First-principles data

With r2SCAN+D3(BJ), we obtain for hydrogen bromide phase III (remark: doubtful) a unit-cell edge length a of 6.200 angstrom and a lattice parameter c of 5.403 angstrom. As measured, it has a = 6.12, b = 5.44, c = 5.614 Å (diffraction, on the paper's own axes).
With DFT (PBE), we obtain for Ca2Co3As4 (space group I4/mmm) a unit-cell edge length a of 3.985 angstrom and a lattice parameter c of 39.54 angstrom.
With DFT (PBEsol), we obtain for WMoC (space group I-4m2) (uniaxially strained by -1.6% along [110]) a unit-cell edge length a of 4.252 angstrom, a lattice parameter c of 8.017 angstrom, a mass density of 13.38 g cm⁻³, an average nearest-neighbor distance of 2.074 angstrom, a shortest W–neighbor distance in the first coordination shell of 2.057 angstrom and a d_max from W to its first coordination shell of 2.126 angstrom.
With DFT (PBEsol), we obtain for Cd5S2SeTe2 (space group R3m) (-1% biaxial strain in the (0001) plane) a unit-cell edge length a of 4.300 angstrom, a lattice parameter c of 53.83 angstrom, a mass density of 5.550 g cm⁻³, an average nearest-neighbor distance of 2.618 angstrom, a shortest Cd–neighbor distance in the first coordination shell of 2.526 angstrom and a d_max from Cd to its first coordination shell of 2.811 angstrom.
With DFT (PBE), we obtain for GaAlAsBi (space group Pmm2) (uniaxially strained by -1% along [001]) a unit-cell edge length a of 4.307 angstrom, a unit-cell parameter b of 4.320 angstrom, a lattice parameter c of 6.047 angstrom, a mass density of 5.618 g cm⁻³, an average nearest-neighbor distance of 2.590 angstrom and a shortest As–neighbor distance in the first coordination shell of 2.537 angstrom.
With DFT (r2SCAN), we obtain for Ag2BiO3 (space group Pc) a unit-cell edge length a of 6.043 angstrom, a unit-cell parameter b of 6.299 angstrom, a lattice parameter c of 11.34 angstrom, a mass density of 8.598 g cm⁻³, an average nearest-neighbor distance of 2.149 angstrom and a β (conventional cell) of 122.2 deg. In the lab, Ag2BiO3 (Pc) shows a = 5.955, b = 6.31 Å (diffraction, on the paper's own axes).
Calculations on FeNiSi2O6 (space group R-3) (biaxially strained by -1% in the (0001) plane) with DFT (PBE) yield a unit-cell edge length a of 4.995 angstrom, a lattice parameter c of 14.94 angstrom, a mass density of 4.117 g cm⁻³, an average nearest-neighbor distance of 1.699 angstrom, a shortest Ni–neighbor distance in the first coordination shell of 2.102 angstrom and a d_max from Ni to its first coordination shell of 2.102 angstrom.
Calculations on K2CuAs (space group Cmcm) (at 3 GPa) with DFT (PBE) yield a unit-cell edge length a of 9.755 angstrom, a unit-cell parameter b of 7.446 angstrom, a lattice parameter c of 5.674 angstrom, a mass density of 3.492 g cm⁻³, an average nearest-neighbor distance of 2.818 angstrom and a shortest Cu–neighbor distance in the first coordination shell of 2.335 angstrom.
With DFT (r2SCAN), we obtain for Hf5C4N (space group R-3m) (biaxially strained by +3.6% in the (0001) plane) a unit-cell edge length a of 3.382 angstrom, a lattice parameter c of 39.22 angstrom, a mass density of 12.24 g cm⁻³, an average nearest-neighbor distance of 2.317 angstrom, a shortest N–neighbor distance in the first coordination shell of 2.373 angstrom and a d_max from N to its first coordination shell of 2.373 angstrom.
Calculations on Ga5AlN6 (space group P31m) (biaxially strained by +1.5% in the (0001) plane) with DFT (PBE) yield a unit-cell edge length a of 5.630 angstrom, a lattice parameter c of 5.175 angstrom, a mass density of 5.374 g cm⁻³, an average nearest-neighbor distance of 1.954 angstrom, a shortest N–neighbor distance in the first coordination shell of 1.913 angstrom and a d_max from N to its first coordination shell of 1.995 angstrom.
Calculations on Sn3GeSi (space group R3m) (biaxially strained by -2% in the (0001) plane) with DFT (PBE) yield a unit-cell edge length a of 4.332 angstrom, a lattice parameter c of 54.56 angstrom, a mass density of 5.133 g cm⁻³, an average nearest-neighbor distance of 2.617 angstrom, a shortest Sn–neighbor distance in the first coordination shell of 2.630 angstrom and a d_max from Sn to its first coordination shell of 2.883 angstrom.
Calculations on Sm3FeO6 (space group Cmc2_1) with PBE+U yield a unit-cell edge length a of 9.133 angstrom, a unit-cell parameter b of 11.45 angstrom and a lattice parameter c of 5.595 angstrom.